DFT results

At the LDA level, Cd3Ir2Ag (P4/mmm) (remark: without LO-TO splitting) shows a highest zone-center phonon frequency of 197 cm⁻¹. At the PBEsol level, Cu3Sn (P63/mmc) (-1% biaxial strain parallel to (0001)) (remark: without LO-TO splitting) shows a highest zone-center phonon frequency of 227 cm⁻¹. According to r²SCAN, CdAs2 (I4122) (remark: without LO-TO splitting) has a highest zone-center phonon frequency of 255 cm⁻¹. According to HISS, Na2GaF5 (P4/mmm) (remark: without LO-TO splitting) has a highest zone-center phonon frequency of 649 cm⁻¹. At the PET-OMat-S (machine-learned potential) level, Sc2SiTe (R-3m) (+2% biaxial strain parallel to (10-10)) (remark: without LO-TO splitting) shows a highest zone-center phonon frequency of 303 cm⁻¹. At the r²SCAN level, AgIn2AsSe2 (I-4m2) (remark: without LO-TO splitting) shows a highest zone-center phonon frequency of 220 cm⁻¹. At the MACE-MPA-0 (machine-learned potential) level, SrLa2AlO (P4/mmm) (remark: without LO-TO splitting) shows a highest zone-center phonon frequency of 260 cm⁻¹. At the r²SCAN level, BeCdO2 (I-42d) (at 6 GPa) (remark: without LO-TO splitting) shows a highest zone-center phonon frequency of 747 cm⁻¹. According to CHGNet 0.3.0 (machine-learned potential), Mg2LaHgP3 (P63/mmc) (uniaxially strained by +2.4% along [11-20]) (remark: without LO-TO splitting) has a highest zone-center phonon frequency of 302 cm⁻¹. According to HSE06, Ti2PdNiZn2In2 (P-4m2) (on the lattice of Zr2PdNiZn2In2) (remark: without LO-TO splitting) has a highest zone-center phonon frequency of 218 cm⁻¹. According to r²SCAN, LiTlCl2 (Cmcm) (+3% equibiaxial strain in (010), other strain components zero) (remark: without LO-TO splitting) has a highest zone-center phonon frequency of 343 cm⁻¹. At the PBEsol level, AlB2PAs2 (Imm2) (pressurized to 5 GPa) (remark: without LO-TO splitting) shows a highest zone-center phonon frequency of 746 cm⁻¹. According to PET-OMat-S (machine-learned potential), In3Al2N4As (R3m) (-1% biaxial strain parallel to (10-10)) (remark: without LO-TO splitting) has a highest zone-center phonon frequency of 734 cm⁻¹. According to PBEsol, ScIr2In (P4/mmm) (remark: without LO-TO splitting) has a highest zone-center phonon frequency of 249 cm⁻¹. According to r²SCAN+D3(BJ), CS2 (Cmce) (pressurized to 6 GPa) (remark: without LO-TO splitting) has a highest zone-center phonon frequency of 1581 cm⁻¹. As measured, CS2 (Cmce) at ambient pressure has a highest zone-centre phonon of 1530 cm⁻¹ (ATR infrared). At the r²SCAN level, CsAgS (P-6m2) (remark: without LO-TO splitting) shows a highest zone-center phonon frequency of 187 cm⁻¹. At the r²SCAN level, Hf2ZrTi3N6 (C2/m) (+1.6% uniaxial strain along [100]) (remark: without LO-TO splitting) shows a highest zone-center phonon frequency of 553 cm⁻¹. According to HSE06, PtAu (R-3m) (remark: without LO-TO splitting) has a highest zone-center phonon frequency of 166 cm⁻¹. At the PET-OMat-S+D3(BJ) (machine-learned potential) level, LuBiO4 (P2/c) (remark: without LO-TO splitting) shows a highest zone-center phonon frequency of 628 cm⁻¹. At the r²SCAN level, SrCuO2 (Cmcm) (-3% biaxial strain in the (010) plane) (remark: without LO-TO splitting) shows a highest zone-center phonon frequency of 647 cm⁻¹. In the lab, unstrained SrCuO2 (Cmcm) shows a highest zone-centre phonon of 580 cm⁻¹ (single crystal, polarized far-infrared reflectivity fit). At the r²SCAN+D3(BJ) level, Al2Te5 (Cmc21) (+2% equibiaxial strain in (001), other strain components zero) (remark: without LO-TO splitting) shows a highest zone-center phonon frequency of 382 cm⁻¹. At the r²SCAN level, Ca2Mg3Pd2 (C2/m) (remark: without LO-TO splitting) shows a highest zone-center phonon frequency of 272 cm⁻¹. At the PBEsol level, Mg2Ga3AlO8 (R3m) (-0.75% biaxial strain in the (0001) plane) (remark: without LO-TO splitting) shows a highest zone-center phonon frequency of 722 cm⁻¹. At the HSE06 level, orthorhombic CdP2 (remark: without LO-TO splitting) shows a highest zone-center phonon frequency of 477 cm⁻¹. Experiment gives CdP2 (P43212) a highest zone-centre phonon of 465.7 cm⁻¹ (single crystal, infrared reflectance).